Q: What does rSCAN give for pyrochlore Lu₂Ru₂O₇?
A: The density of states within about 0.4 eV of the Fermi level is 0.233 states/eV per atom, the spin polarisation near the Fermi level is -94.96 % and the largest spin moment on one atom is 1.605 μB.

Q: What does PET-MAD-S 1.6 (machine-learned potential) give for BeHg₃S₄ (P-43m)?
A: The shear modulus (Hill average) is 23.24 GPa, the Young's modulus (Hill average) is 62.19 GPa, the elastic constant C11 is 83.34 GPa, the elastic constant C12 is 54.42 GPa, the elastic constant C44 is 31.93 GPa and the Poisson's ratio (Hill average) is 0.338.

Q: What does DFT (r2SCAN) give for gadolinium cuprate (Gd₂CuO₄) (I4/mmm)?
A: The density of states within about 0.2 eV of the Fermi level is 0.098 states/eV per atom, the spin polarisation near the Fermi level is -3.59 % and the largest spin moment on one atom is 6.746 μB.

Task: estimate the rev-vdW-DF2 result for WMoS₂Te₂ (P-3m1).
Answer: volume 21.5 Å³/atom

Task: estimate the DFT-PBEsol result for SnGeSeTe (Pmmm).
Answer: lowest optical phonon at the zone centre (negative if imaginary) -115.7 cm⁻¹

Task: estimate the SevenNet-l3i5 (machine-learned potential) result for K3MgZn2P3O12 (C2).
Answer: volume 16.6 Å³/atom

Task: estimate the MS-B86bl result for Pt₄NiCd (P4/mmm).
Answer: density of states within about 0.2 eV of the Fermi level 0.621 states/eV per atom and largest spin moment on one atom 1.006 μB

Task: estimate the DFT (LDA) result for α-molybdenum diboride.
Answer: volume 8.4 Å³/atom
In experiments on it, the volume is 8.27 Å³/atom (diffraction).

Task: estimate the hybrid DFT (HSE06) result for HgSnF6 (R-3).
Answer: calculated smallest direct gap 4.460 eV

Q: What does DFT (r2SCAN) give for AlB2-type TaB2 (P6/mmm) (+2.4% uniaxial strain along [11-20])?
A: The lattice constant a is 3.107 Å, the lattice constant c is 3.278 Å, the density is 12.12 g/cm³, the mean distance to the nearest neighbour is 1.992 Å, the shortest distance from Ta to its first shell of neighbours is 2.424 Å and the longest distance from Ta to its first shell of neighbours is 2.446 Å.
When unstrained TaB2 (P6/mmm) is measured, a = 3.097, c = 3.225 Å (diffraction) and the density is 12.6 g/cm³ (298 K).

Task: estimate the DFT (r2SCAN) result for BaSrCo4P8 (P4/mmm) (+3% biaxial strain in the (001) plane, other dimensions held).
Answer: reflectance at 589 nm 45.86 %, refractive index at 589 nm 2.856, extinction coefficient at 589 nm 2.497, refractive index at 193 nm 2.017 and extinction coefficient at 193 nm 1.709

Q: What does DFT (r2SCAN) give for Ta3VAu2 (P1)?
A: The density of states within about 0.2 eV of the Fermi level is 0.680 states/eV per atom.

Q: What does PET-OMAD-S (machine-learned potential) give for gallium phosphide (GaP) (Pa-3)?
A: The Vickers hardness (empirical estimate) is 8.057 GPa, the longitudinal speed of sound in a polycrystal is 5.691 km/s, the transverse speed of sound in a polycrystal is 3.427 km/s and the elastic Debye temperature is 427.4 K.
As measured, GaP (F-43m) has a Knoop hardness of 950 kgf/mm² (25 g load, orientation-dependent), a longitudinal speed of sound of 6.32 km/s (298 K) and a transverse speed of sound of 3.75 km/s. As measured, GaP (zincblende, F-43m) has a Debye temperature of 456 K.

Q: What does WC give for LiNaTa₂O₆ (Amm2)?
A: The calculated band gap is 2.54 eV.

Q: What does PET-MAD-S 1.6+D3(BJ) (machine-learned potential) give for C₃H₉ClSi (P2₁/m) (under +5.4% shear between [001] and [010])?
A: The energy relative to the unstrained cell is 0.355 meV/atom and the shear stress is 0.171 GPa.

Task: estimate the MACE-MPA-0 (machine-learned potential) result for Mg₂Cd₂S₃Se (Pmm2).
Answer: shear modulus (Hill average) 15.53 GPa, Young's modulus (Hill average) 42.19 GPa, Poisson's ratio (Hill average) 0.359, longitudinal speed of sound in a polycrystal 4.405 km/s, transverse speed of sound in a polycrystal 2.068 km/s and elastic Debye temperature 235.0 K

Q: What does HSEsol give for MgPtNiIn (F-43m) (at p = 8 GPa)?
A: The density of states within about 0.2 eV of the Fermi level is 0.351 states/eV per atom and the mean Fermi velocity is 9.632 10⁵ m/s.

Task: estimate the hybrid DFT (HSE06) result for PdPt₃Si₄ (P-1).
Answer: volume 14.8 Å³/atom

Task: estimate the rVV10 result for Zr₃TaSe₈ (R-3m).
Answer: calculated band gap 0.00 eV

Task: estimate the rev-vdW-DF2 result for Na₂Sc₂As₂O (I4/mmm).
Answer: density of states within about 0.2 eV of the Fermi level 0.103 states/eV per atom

Task: estimate the DFT-PBEsol result for PtNiCu₂Al₆ (P3m1).
Answer: energy of formation -0.51 eV/atom

Q: What does DFT-PBEsol give for VMnFeGa (P4₂/mmc)?
A: The net moment is 0.23 μB/atom.
As measured, VMnFeGa (alloy, disordered L2_1-type Heusler, Fe/Mn mixed 50:50, Fm-3m) has a saturation moment per atom of 0.23 μB (5 K, isothermal magnetization).

Q: What does GAM give for zinc sulfide (ZnS) (P4₂/mnm)?
A: The volume is 21.7 Å³/atom.
In the lab, ZnS (4-layer polytype, P63mc) shows a volume of 19.81 Å³/atom (diffraction).

Task: estimate the PET-MAD-S 1.6 (machine-learned potential) result for In₂Al₃AsP₄ (R3m).
Answer: energy of formation -0.54 eV/atom

Task: estimate the DFT-PBEsol result for MnPt₂Co₃ (C2/m).
Answer: energy of formation -0.02 eV/atom

Q: What does r2SCAN+SOC give for Sc₃Rh₂Pt (P4/mmm) (ε_biax = -1% in the (001) plane) (remark: doubtful: the k-mesh, or the interpolation on it, may be too coarse)?
A: The volume is 16.8 Å³/atom.

Q: What does SevenNet-0+D3(BJ) (machine-learned potential) give for C10H2Cl2O2S2 (C2/c) (remark: doubtful: it relaxed to a cell whose proportions differ from the given one's by over 8%)?
A: The volume is 14.1 Å³/atom.

Q: What does r2SCAN+D3(BJ) give for C₃H₆N₈O (P2₁/c) (at p = 4 GPa)?
A: The longest distance from N to its first shell of neighbours is 1.381 Å and the change in volume is -13.60 %.

Q: What does DFT (r2SCAN) give for Cu₂SnP₂ (I-42d)?
A: The energy of formation is 0.02 eV/atom.

Task: estimate the DFT (r2SCAN) result for TiNiAgAl (F-43m).
Answer: density 6.994 g/cm³, mean distance to the nearest neighbour 2.650 Å, lattice constant a 6.120 Å and mean distance from the Ni site to its 12 nearest neighbours 2.787 Å

Q: What does DFT-PBEsol give for PtAgRu6 (P2/m)?
A: The volume is 13.9 Å³/atom.

Q: What does DFT (r2SCAN) give for PbIn2SnO6 (R-3)?
A: The mean electron mass is 0.30 m_e.